Formula  Symmetry  Functional  Atomic volume [Å^3/atom]  lab value
cubic barium silicide  -  DFT (r2SCAN)  26  BaSi2 (P-3m1): volume 25.20 Å³/atom (diffraction)
monoclinic ScBiSe3  P2_1/m, no. 11  hybrid DFT (HSE06)  29  -
Ta2VMo3  R-3m  DFT (r2SCAN)  16  -
tetragonal Co2PdNi2  I4/mmm, no. 139  EAM (force field)  12  -
monoclinic MgCdSSe  Cm, no. 8  r²SCAN+D4  25  -
Ag2Ga2TeSe3  Fmm2  DFT (PBEsol)  26  -
RuCuAl3  I4mm  DFT (PBEsol)  14  -
monoclinic CdZn4Te5  Cm, no. 8  SevenNet-l3i5 (machine-learned potential)  31  -
tetragonal BaRhIrSn2  P4/nmm, no. 129  SevenNet-0 (machine-learned potential)  24  -
rhombohedral La2AsTe  R-3m, no. 166  DFT (r2SCAN)  32  -
ZrTi3Cu2Au6  I4mm  DFT (r2SCAN)  17  -
orthorhombic CsMgAgS2  Cmme, no. 67  MACE-MPA-0+D3(BJ) (machine-learned potential)  27  -
triclinic HgTl4S2  P-1, no. 2  DFT (r2SCAN)  34  -
tetragonal UCu2Si2  I4/mmm, no. 139  DFT (r2SCAN)  16  volume 15.75 Å³/atom (diffraction)
tetragonal RbCo2Se2  I4/mmm, no. 139  MACE-MPA-0 (machine-learned potential)  21  -
hexagonal Mg5Cu  P-62m, no. 189  DFT (PBEsol)  20  -
rhombohedral Hf7ZrV6Fe6W4  R3m, no. 160  DFT (r2SCAN)  16  -
tetragonal YRhP  I4_1md, no. 109  hybrid DFT (HSE06)  18  -
tetragonal Ti2PdGe2  P4/mbm, no. 127  DFT (r2SCAN)  16  -
Cu4ZnCoPb2Se8  Amm2  MACE-MPA-0 (machine-learned potential)  24  -
orthorhombic Ca3Nb3Ir6Al2Zn  F222, no. 22  DFT (PBEsol)  19  -
Ti4NiZn  P4/mmm  PET-OMat-S (machine-learned potential)  15  -
SrPtCuAs2  P4/nmm  DFT (PBEsol)  19  -
monoclinic VW3Co4Ge4  Pm, no. 6  DFT (PBEsol)  13  -
hexagonal La6AlSb2  P-62m, no. 189  DFT (PBEsol)  31  -
tetragonal TaW8  I4/mmm, no. 139  EAM (force field)  16  -
cubic Nb6CuPb  Pm-3, no. 200  DFT (PBEsol)  17  -
cubic VMnNiGa  F-43m, no. 216  DFT (PBEsol)  12  -
monoclinic silicon ditelluride  P2_1/c, no. 14  r²SCAN+D3(BJ)  34  -
cubic Mg3BeC2  Pn-3m, no. 224  SG4  12  -
hexagonal Co4PdNi  P-6m2, no. 187  EAM (force field)  12  -
tetragonal MnNiZn4Cd2  P4/mmm, no. 123  PET-OMat-S (machine-learned potential)  15  -